## alpha-GeTe (R3m), (11-20) surface, 4.2 Å film
HSE06@PBE results
calculated smallest direct gap: 0.969 eV

## Sb4Te3Se3 (Cm), (010) surface, 4.1 Å film
PBE results
calculated smallest direct gap: 1.229 eV

## hexagonal gallium telluride, isolated sheet, 2 layers
LDA results
calculated smallest direct gap: 1.401 eV
measured: GaTe (P63/mmc): smallest direct gap 1.45 eV (film, optical transmission)

## CdZnSe2 (R3m), (11-20) surface, 8.4 Å film
rSCAN results
calculated smallest direct gap: 1.933 eV
measured: bulk CdZnSe2 (alloy, F-43m): band gap 2.1 eV (experimental value quoted from Adachi's 2009 compilation)

## K<sub>2</sub>NiAs<sub>2</sub>(100) (Cmcm, orthorhombic), 6.4 Å film
PBE results
calculated smallest direct gap: 0.505 eV

## GaAlP2, (11-20) film, about 8 Å thick ({110} on the underlying cubic axes), with Sb for the outermost P
HSE06@PBE results
calculated smallest direct gap: 0.965 eV

## ordered HfSe<sub>1.5</sub>S<sub>0.5</sub> (Cm, monoclinic), isolated sheet, 3 layers
PBE0@PBE results
calculated smallest direct gap: 1.934 eV
measured: bulk HfSe1.5S0.5 (alloy, P-3m1): band gap 1.35 eV (300 K, optical absorption edge)

## antimony telluride (Sb<sub>2</sub>Te<sub>3</sub>) (Pnma, orthorhombic), isolated sheet, 2 layers
PBE0@PBE results
calculated smallest direct gap: 1.549 eV

## lithium aluminum disulfide (LiAlS<sub>2</sub>) (P3m1, trigonal), (11-20) facet, 9.4 Å film
HSE03 results
calculated smallest direct gap: 3.364 eV

## lithium indium diselenide (LiInSe<sub>2</sub>) (Pna2<sub>1</sub>, orthorhombic)
HSE06@PBE results
calculated smallest direct gap: 2.510 eV
measured: band gap 2.83 eV (300 K, UV-vis-NIR transmission)

## β-gallium oxide(100) (C2/m, monoclinic), 18.2 Å film
PBE0@PBE results
calculated smallest direct gap: 4.409 eV
measured: bulk Ga2O3 (β, C2/m): smallest direct gap 4.9 eV (ARPES)

## ordered In<sub>0.5</sub>Ga<sub>0.5</sub>S (Pmn2<sub>1</sub>, orthorhombic)
PBE results
calculated smallest direct gap: 1.849 eV

## SnSi<sub>2</sub>(100) (I4<sub>1</sub>/amd, tetragonal), 6.1 Å film, hydrogen-capped
PBEsol results
calculated smallest direct gap: 0.812 eV

## BP, (110) film, about 8 Å thick, with As for the outermost P
HSE06@PBE results
calculated smallest direct gap: 2.211 eV

## CuPt-ordered Al<sub>0.5</sub>Ga<sub>0.5</sub>As(11-20), 8.0 Å film
RPBE+D3 results
calculated smallest direct gap: 1.598 eV

## thortveitite-type scandium disilicate(110), 5.1 Å film
PBE results
calculated smallest direct gap: 3.707 eV